DFT results

Within DFT-PBEsol, Al3As2P [Imm2, #44] (+1% uniaxial deformation along [010]) is found to have a volume of 22.1 Å³/atom. CoAg2Al [P3m1] (spins ferromagnetic) was studied in DFT-PBEsol, where its net magnetic moment equals 0.29 μB/atom. InGaAsP [Cm] (-3% biaxial strain in the (010) plane) was studied in SCAN, where its hole mass (harmonic mean over directions) equals 0.146 m_e. Within DFT-r2SCAN, B2Fe2Y [I4/mmm, #139] is found to have a net magnetic moment of 0.38 μB/atom. Within GW (G₀W₀@PBE), HInO2 [Pmn21] is found to have a calculated smallest direct gap of 3.000 eV. Experimentally, HInO2 (Pmn21) has an optical gap of 3.7 eV (at an unstated temperature, by diffuse reflectance, on a powder). Within Buckingham (force field), titanium dioxide-B (+3.6% uniaxial deformation along [001]) is found to have an energy relative to the unstrained cell of 7.724 meV/atom and a uniaxial stress, positive in tension of 6.038 GPa. Within DFT (LDA), Al3O6Y [C2/m, #12] is found to have a mean electron effective mass of 0.39 m_e. An atomically thin sheet of SeSnTe was studied in DFT-PBEsol (remark: doubtful), where its work function equals 5.07 eV. Within DFT-r2SCAN, GePt4Si [P-6m2, #187] (under 6 GPa) is found to have a density of states within about 0.2 eV of the Fermi level of 0.440 states/eV per atom. CuPt-ordered InAlP2 [R3m] was studied in PET-OMAD-S (machine-learned potential), where its formation energy equals -0.36 eV/atom. Within DFT-PBE, Fe7Sn4 [P-6m2, #187] is found to have a calculated band gap of 0.00 eV. Within bond-order (force field), zinc-blende GaAs [F-43m] (-0.75% biaxial strain in the (110) plane) is found to have an energy relative to the unstrained cell of 1.191 meV/atom and a mean in-plane stress, positive in tension of -1.127 GPa. Within DFT-PBEsol, an atomically thin sheet of AsGe2V is found to have a calculated band gap of 0.00 eV. Within Tersoff (force field), Ge5Si [P3m1, #156] (biaxially strained by +0.75% in the (11-20) plane) (remark: without LO-TO splitting) is found to have a highest zone-center phonon frequency of 420 cm-1. Within r2SCAN+D3(BJ)-ATM, Zr3N4 [I-43d] is found to have a volume of 15.7 Å³/atom. germanium carbide [R-3m, #166] was studied in DFT (LDA), where its calculated band gap equals 0.40 eV. As6GaIn5 [P-4m2, #115] (under 1 GPa) was studied in DFT-PBEsol, where its lowest optical phonon at the zone centre (negative if imaginary) equals 40.13 cm⁻¹. Within DFT-PBEsol, As4In5P [R3m, #160] is found to have a density of 5.429 g/cm³, a mean distance to the nearest neighbour of 2.609 Å, a lattice constant a of 4.280 Å, a lattice constant c of 52.34 Å and a mean distance from the In site to its 4 nearest neighbours of 2.620 Å. In4GaP5 [Imm2] (-3.6% uniaxial strain along [001], other dimensions held) was studied in DFT-r2SCAN, where its calculated smallest direct gap equals 1.310 eV. When unstrained Ga0.2In0.8P (alloy, F-43m) is measured, the band gap is 1.54 eV (single crystal, 300 K, direct, absorption). Within PBE0@PBE, PbCdS2 [P3m1] (at 4 GPa) is found to have a calculated smallest direct gap of 3.098 eV. dimolybdenum nitride [R-3m, #166] (+0.75% uniaxial deformation along [0001]) was studied in DFT (LDA), where its density of states within about 0.2 eV of the Fermi level equals 0.564 states/eV per atom and its mean Fermi velocity equals 4.121 10⁵ m/s. AuCoGeSi [Pmn21, #31] (-3.6% equibiaxial strain in (010), other strain components zero) was studied in DFT-PBE, where its density of states within about 0.2 eV of the Fermi level equals 0.340 states/eV per atom. Within rev-vdW-DF2, O2PbSSn [P4/mmm, #123] (remark: doubtful) is found to have a density of states within about 0.2 eV of the Fermi level of 0.070 states/eV per atom. Within DFT-PBEsol, N2TiZr [R-3m, #166] is found to have a density of states within about 0.2 eV of the Fermi level of 0.405 states/eV per atom. Ge2S2Sc2Te3 [Cm, #8] was studied in DFT-PBE, where its calculated smallest direct gap equals 0.717 eV. Within GFN1-xTB (tight binding), Mo3S8W [Pmm2, #25] (remark: doubtful: it relaxed to a cell whose proportions differ from the given one's by over 8%) is found to have a calculated smallest direct gap of 1.248 eV. Li16N8OSb2 [R-3, #148] (under 9 GPa) was studied in PBE0@PBE, where its calculated band gap equals 4.70 eV. Within DFT-PBE, Sr3Ru2O7 [I4/mmm] is found to have a volume of 13.5 Å³/atom. As measured, it has a volume of 12.96 Å³/atom (diffraction). Within DFT-PBEsol, K2CoTiO4 [Pmm2] (at 8 GPa) is found to have a longest distance from K to its first shell of neighbours of 2.969 Å and a change in volume of -6.693 %. An atomically thin sheet of O2PbSn (+1% in-plane uniaxial strain perpendicular to the shortest lattice vector) was studied in DFT (LDA), where its ionization energy equals 5.05 eV. Cl3K2Na [I4/mmm, #139] was studied in GW (G₀W₀@PBE), where its calculated smallest direct gap equals 7.701 eV. cesium tetrachlorochromate(II) [I4/mmm, #139] (+2% equibiaxial strain in (001), other strain components zero) was studied in DFT-PBE, where its net magnetic moment equals 0.57 μB/atom.